Computed values

At the DFT (PBEsol) level, FeRh2In (R-3m) (-1% biaxial strain in the (0001) plane) (remark: not the ground state) shows a net moment of 0.00 μB/atom.
According to DFT (PBEsol), BaOsAsO6 (P312) (remark: not the ground state; doubtful: two programs disagree under PBEsol) has a net moment of 0.16 μB/atom.
At the DFT (r2SCAN) level, Ti3WO8 (Immm, no. 71) shows a net moment of 0.16 μB/atom.
According to r2SCAN+rVV10, FeIn (Cmmm, no. 65) has a net moment of 1.21 μB/atom.
At the WC level, CuGeF6 (P-1) (-1.5% biaxial strain in the (001) plane, other dimensions held) shows a net moment of 0.12 μB/atom.
At the DFT (PBEsol) level, InMnGaF6 (P312, no. 149) shows a net moment of 0.56 μB/atom.
At the DFT (PBEsol) level, PdNi2In (P4/mmm, no. 123) shows a net moment of 0.15 μB/atom.
At the DFT (r2SCAN) level, CeCuGe (P6_3/mmc, no. 194) (under biaxial strain of -0.8% in the (0001) plane) shows a net moment of 0.35 μB/atom. In experiments on unstrained CeCuGe (P63/mmc), the saturation moment per atom is 0.4 μB (powder, 4.2 K, magnetization to 35 T extrapolated to zero field).
According to DFT-LDA, 1T-vanadium diselenide (+1.5% shear deformation between [1-100] and [11-20]) has a net moment of 0.05 μB/atom.
According to optPBE-vdW, HfCo2Cu (P4/mmm, no. 123) has a net moment of 0.17 μB/atom.
At the mBEEF level, HfRu2Cd (P4/mmm, no. 123) shows a net moment of 0.19 μB/atom.
According to hybrid DFT (HSE06), K2VMnF6 (Fm-3m, no. 225) has a net moment of 0.20 μB/atom.